Simulation summary

crystal	symmetry	case	expt.	theory	remark	result
Ga2AlP2As	P3m1	(11-20) surface, 5.9 Å film	-	HSE06@PBE	-	conduction band minimum below the vacuum level 4.69 eV
(11-20) ordered InP0.5Sb0.5 surface	R3m	film thickness 6.7 Å	-	PBE	-	surface energy σ 0.41 J m⁻²
Fe3Co3Si2	R3m	arsenic atom occupying a silicon lattice site (As_{Si}) (next to 5 Co and 3 Fe), As doping level: 12.5%	-	PBE	doubtful	average DOS within approximately ±0.4 eV of the Fermi level 0.528 states/eV per atom; degree of spin polarisation around EF -17.20 %
ordered Ge0.125Si0.875	P3m1	tin atom occupying a germanium lattice site (Sn_{Ge}), site fraction 1/4	-	LAK	doubtful: it includes the strain energy of another functional's geometry	energy of substitution 0.89 eV
InS	R3m	sheet, 2 layers	-	HSE06@PBE	-	conduction band minimum below the vacuum level 4.46 eV
ordered MoS0.5Se1.5	P3m1	neutral lithium in an interstitial position (Li_{i}), 24-atom supercell, elemental reference states	-	PBE+D3(BJ)	-	formation energy E_f -0.72 eV
(100) D022 NbPd3 surface	-	film thickness 7.9 Å	-	r2SCAN	-	average DOS within approximately ±0.2 eV of the Fermi level 0.876 states/eV per atom
Sc2Ge2S5	P-3m1	2D form, 1L	-	r2SCAN+rVV10	-	conduction band minimum below the vacuum level 5.04 eV
ordered Ge0.25Si0.75	Pm	-	-	PBEsol	-	cell length a 6.736 angstrom; cell length b 3.890 angstrom; c 9.508 angstrom
Li6Ta2NbO6	P-31m	-	-	SCAN	-	average DOS within approximately ±0.4 eV of the Fermi level 0.165 states/eV per atom
InGaAl2O6	R3	neutral aluminum-site vacancy (V_{Al}) (site 2 of 2), 40-atom supercell, elemental reference states	-	PBEsol	-	formation energy E_f 11.81 eV
HfOS (hafnium oxysulfide)	P213	-	-	LDA	doubtful: it includes the strain energy of another functional's geometry	formation enthalpy -2.97 eV atom⁻¹
ordered Sc0.25In0.75N	P4/mmm	neutral indium-site vacancy (V_{In}) (site 2 of 2), in-plane strain: -3% biaxial, plane: (001), cell size: 32 atoms, μi = μi(pure element)	-	PBE	doubtful: it includes the strain energy of another functional's geometry	formation energy E_f 2.94 eV
AlGaP2	P-4m2	-	-	PBEsol	-	cell length a 3.858 angstrom; c 5.453 angstrom
ordered GaSb0.75As0.25	P-43m	-	-	SCAN	doubtful: it includes the strain energy of another functional's geometry	alloy formation enthalpy from the F-43m parent compounds GaSb and GaAs 22.66 meV per atom
HfZr3NbN5	Imm2	-	-	PBEsol	-	formation enthalpy -1.81 eV atom⁻¹
HfWCN	P3m1	-	-	SevenNet-0 (machine-learned potential)	-	formation enthalpy -0.58 eV atom⁻¹
K3B2Nb3O12	P-62m	neutral niobium-on-potassium antisite (Nb_{K}), 40-atom supercell, elemental reference states	-	PBE	-	formation energy E_f 5.86 eV
(010) TaWGeSi3 surface	Amm2	film thickness 9.2 Å	-	PBEsol	-	surface energy σ 2.30 J m⁻²
zinc-blende ZnS	F-43m	(110) surface, 7.6 Å film	ionisation energy = 7.5 eV ((110) face, photoemission)	WC	-	ionization potential (IP) 6.07 eV
Hf2CH	R-3m	-	-	PBEsol	-	atomic volume 12.0 Å^3/atom
Y2ScInN4	R3m	neutral yttrium-site vacancy (V_{Y}) (site 1 of 2), 32-atom supercell	-	PBEsol	doubtful	net μ_spin per cell 0.441 μB; maximum local spin moment 0.067 μB
InTe	Fm-3m	-	-	rVV10	-	average DOS within approximately ±0.2 eV of the Fermi level 0.520 states/eV per atom
1T-hafnium disulphide	-	2D form, 5 layers thick	bulk HfS2 (P-3m1): band gap = 1.96 eV (indirect)	optB86b-vdW	-	calculated electronic band gap 0.98 eV
ordered Si0.75Sn0.25	P-4m2	neutral lithium in an interstitial position (Li_{i}), Si-rich chemical potentials, 32 atoms per supercell, biaxial ε∥ = +1.6% in (001)	-	PBE	-	formation energy E_f -0.02 eV
(11-20) Ge4Si3C surface	R3m	film thickness 5.6 Å	-	PBEsol	-	calculated electronic band gap 0.00 eV
Hf2S2SeTe	Pm	2D form, 1L	-	PBE+D3(BJ)	-	cleaving energy 0.40 J m⁻²
(110) pyrite-type palladium diselenide surface	-	film thickness 9.0 Å	PdSe2 (puckered pentagonal layered, Pbca): work function = 4.88 eV (film, 20 layers, Kelvin probe force microscopy)	r2SCAN	-	E_vac − EF 4.97 eV
AlAs (aluminum arsenide)	-	(110) slab, film thickness 4.1 Å	bulk AlAs (F-43m): smallest direct gap = 3.1 eV	HSE06@PBE	-	calculated lowest direct band-gap energy E_dir 2.843 eV
(001) β-iron monoboride surface	-	film thickness 8.0 Å	-	PBE	-	average nearest-neighbour interatomic distance 1.911 angstrom; slab thickness between the outermost nuclei 7.012 angstrom; minimum nearest-neighbour distance 1.658 angstrom
(0001) phenacite-type germanium(IV) nitride surface	-	film thickness 4.6 Å	-	HSE06@PBE	-	ionization potential (IP) 6.91 eV
hcp titanium	-	-	-	PBEsol	-	average DOS within approximately ±0.4 eV of the Fermi level 1.311 states/eV per atom